Computed values

r2SCAN+U gives Na2NiFeF7 in Imma an average volume per atom of 13 Å3/atom. Experimentally, Na2NiFeF7 (Imm2) has a volume of 12.67 Å³/atom (diffraction).

DFT (r2SCAN) predicts that TaCuS2 in P63mc has a theoretical density of 7.91 g/cm³, a ΔE vs. competing phases of 52 meV atom⁻¹ and an E_coh per atom of 5.35 eV atom⁻¹.

hybrid DFT (HSE06) predicts that Nb2Cu3O8 in P-1 has a computed electronic band gap of 3.3 eV. Measurements on Nb2Cu3O8 (P-1) find a band gap of 2.5 eV (film, 145 nm, 295 K, UV-vis absorption edge).

r2SCAN+rVV10 gives Na3TaSe2S2 in Fmm2 an average volume per atom of 24 Å3/atom.

DFT (r2SCAN) predicts that Sc4S7O23 in P1 has a theoretical density of 2.52 g/cm³, a ΔE vs. competing phases of 35 meV atom⁻¹ and an E_coh per atom of 5.15 eV atom⁻¹.

r2SCAN+rVV10 gives calcium hexafluoroplumbate(IV) (CaPbF6) in R-3 an average volume per atom of 12 Å3/atom.

G0W0@r2SCAN predicts that AgYS2 in R-3m (start: r²SCAN) has a minimum direct gap from r²SCAN-based G₀W₀ of 3.52 eV and a direct QP gap minus fundamental QP gap (G_0W_0 from r2SCAN) of 0.23 eV.

DFT (r2SCAN) gives LuHfNbO6 in P1 a computed electronic band gap of 3.8 eV.

rev-vdW-DF2 gives TiTeI in P-3m1 a computed electronic band gap of 0.0 eV.

DFT-PBE gives Fe4CaB4 in P42/n a maximum local magnetic moment of 0.95 Bohr magnetons, a magnetization of 0.00 T, an abs((N_↑ − N_↓)/(N_↑ + N_↓)) at E_F of 0.0 % and a magnetic energy difference ΔE = E_other − E_FM (lowest-energy other order) of -8 meV per magnetic atom.

r2SCAN+rVV10 predicts that MnGa2Sb2 in Ibam has a net spin moment of 0.6 μB per atom.

DFT (r2SCAN) gives Li3CuCl4 in P-43m a r2SCAN-calculated ε_inf of 2.77.

DFT (r2SCAN) predicts that Li2B4O7 in I41cd has a computed minimum direct band gap of 6.65 eV. Experimentally, it has an optical gap of 7.3 eV (absorption edge).

r2SCAN+rVV10 gives Cr5Cu2Se8 in Pm a net spin moment of 1.1 μB per atom.

DFT (r2SCAN) predicts that tetragonal inverse Heusler GaPtMn2 has an average volume per atom of 15 Å3/atom.

r2SCAN+D4 predicts that ZnIO4H in Cc has a formation energy from the elements of -0.8 eV atom⁻¹.